Computed values

Task: estimate the PET-OMat-S (machine-learned potential) result for PtPd3Ge2Si2 (P4mm).
Answer: E_f -0.47 eV per atom

Q: What does LDA (VWN) give for Bi2O2Se (I4/mmm)?
A: The effective mass of electrons is 0.16 mₑ.
Experiment gives it an electron mass of 0.37 m_e (along c).

Task: estimate the HISS result for PbSnS2 (Amm2) (+2% biaxial strain in the (001) plane) (remark: doubtful: the k-points may have missed a band edge, or a crossing of bands).
Answer: calculated smallest direct gap 1.966 eV

Q: What does PET-OMat-S (machine-learned potential) give for RhNi6Au (P4/mmm)?
A: The lowest zone-centre optic mode frequency (negative when imaginary) is 100.7 cm⁻¹.

Q: What does r²SCAN give for Mg2HgZn2S5 (I-4m2)?
A: The volume is 22.0 Å³/atom.

Task: estimate the r²SCAN result for YNi3Si2 (P6/mmm).
Answer: D(E) averaged from about 0.2 eV below to about 0.2 eV above EF 0.698 states/eV per atom

Q: What does MGGAC give for LuNi3Si2 (P6/mmm) ((0001) biaxial strain, ε∥ = +1.5%, ε⊥ = 0)?
A: The calculated electronic band gap is 0.00 eV.

Q: What does r²SCAN+rVV10 give for In2PbF4 (I4/mmm)?
A: The E_f is -2.18 eV per atom.